Simulation summary

C6GeSi5 (#8) by PBE => hole effective mass m_h* harmonically averaged over directions 0.478 m_e
CMo2NTi4 (#164) by PBE => density of states within about 0.2 eV of the Fermi energy 0.911 states/eV per atom
RuCo3 (R-3m) by PBEsol => density of states within about 0.2 eV of the Fermi energy 1.362 states/eV per atom, average v_F 3.019 10⁵ m/s, spin polarization ratio near the Fermi energy -34.48 %, maximum atom-resolved spin moment 1.624 Bohr magnetons
Cu2NiS4Sn (#42) by PBEsol => V/N 18.4 Å^3/atom
ordered W0.5Mo0.5Se2, isolated sheet, biaxial strain ε_∥ = +0.5% by PBEsol (remark: doubtful) => electron effective mass m* 0.45 m_e
CaHf2O7Sr2 (#107) by MACE-MPA-0+D3(BJ) (machine-learned potential) (remark: without LO-TO splitting) => maximum zone-center phonon frequency (no LO-TO splitting) 767 cm^-1
GeO8Zr3 (#25) by SevenNet-0 (machine-learned potential) => V/N 11.6 Å^3/atom; vs observed: GeO8Zr3 (I-42m): volume = 10.91 Å³/atom (diffraction)
NiAs-type AsTi by PBE => formation energy -0.92 eV per atom
TaW3S2Se6 (Pm) by LDA (remark: doubtful: it includes the strain energy of another functional's geometry) => formation energy -0.74 eV per atom
gray antimony (Sb), (0001) plane strained biaxially by +2% by PBEsol (remark: doubtful) => density of states within about 0.2 eV of the Fermi energy 0.087 states/eV per atom
BeO4S (#216) by r2SCAN => electron effective mass m* 0.69 m_e
3C-Ag by PBEsol => single-crystal elastic constant C44 53.24 GPa; vs observed: C44 = 46.1 GPa (single crystal)
Mn2Si2Sm (#139), (001) plane strained biaxially by -2% by LDA => theoretical bandgap 0.00 eV
MnMo3N4 (#10) by PBE => magnetization M 0.16 μB/atom
Co2InSb (C2/m), -1.5% biaxial strain in the (100) plane by vdW-DF-C09 => theoretical bandgap 0.00 eV
CoCuTe4 (#14), (001) plane strained biaxially by +3% by PW91 => V/N 23.8 Å^3/atom
ordered W0.5Mo0.5O3 (#4), under uniaxial strain of +1% in the [100] direction by PBEsol => strain energy per atom 0.397 meV atom⁻¹, uniaxial stress (+ tensile, − compressive) 1.061 GPa
B2FeNi (#38), (001) biaxial strain, ε_∥ = +1%, ε_⊥ = 0 by PBEsol (remark: doubtful) => strain energy per atom 3.039 meV atom⁻¹
HfSe4W (#156) by PBE (remark: doubtful: it includes the strain energy of another functional's geometry) => formation energy -0.78 eV per atom
Al3P2As (P3m1) by PBEsol => single-crystal elastic constant C13 43.71 GPa, single-crystal elastic constant C33 157.6 GPa, single-crystal elastic constant C44 38.36 GPa, isotropic Poisson ratio (VRH) 0.274, H_V (empirical estimate) 6.583 GPa, longitudinal sound speed in the polycrystalline material 7.022 km/s
HfNb3 (#10) by PBE (remark: doubtful) => average v_F 3.549 10⁵ m/s
Pb2SnSeTe2 (Cm), -2.25% biaxial strain in the (100) plane by r2SCAN => longest center-to-vertex distance in the Se coordination polyhedron 3.327 Å, strain perpendicular to the (100) plane 2.013 %
orthorhombic-I O2Zr (#61) by SevenNet-l3i5 (machine-learned potential) => energy difference ΔE with respect to the fluorite structure -60.91 meV atom⁻¹
cotunnite-type CaH2 (Pnma) by PBE+D3(BJ) (remark: doubtful: it includes the strain energy of another functional's geometry) => formation energy -0.64 eV per atom; vs observed: formation enthalpy = -186.3 kJ/mol (298 K)
PtSeTe (#156), at p = 1 GPa by rVV10 => V/N 23.5 Å^3/atom
AlTi (#187) by PET-OMat-S (machine-learned potential) => V/N 16.6 Å^3/atom
CrN3TiZr (#44) by PBE => longest center-to-vertex distance in the Cr coordination polyhedron 2.198 Å
PtSiZr (#93), under uniaxial strain of -0.5% in the [100] direction by PBEsol => c 6.041 Å, ρ 9.171 g/cm³, mean distance to the closest neighbouring atom 2.612 Å, minimum first-shell coordination distance d_min of Zr 2.644 Å, longest center-to-vertex distance in the Zr coordination polyhedron 3.080 Å, mean strain normal to the load axis 0.210 %
LiAg3Pd2H4 (Amm2), +2% uniaxial strain along [100], other dimensions held by rev-vdW-DF2 => density of states within about 0.2 eV of the Fermi energy 0.128 states/eV per atom
ScGaAl2O6 (Cm) by PBEsol => ρ 4.438 g/cm³, mean distance to the closest neighbouring atom 1.886 Å, a 10.87 Å, lattice parameter b 2.958 Å, c 6.402 Å, ∠(a, c) of the conventional cell 105.7 deg
ordered Mg0.5Zn0.5Cl2 (#141) by HSE06@PBE => theoretical bandgap 2.84 eV
LiSbSe2 (#8) by PET-OMAD-S (machine-learned potential) => V/N 23.0 Å^3/atom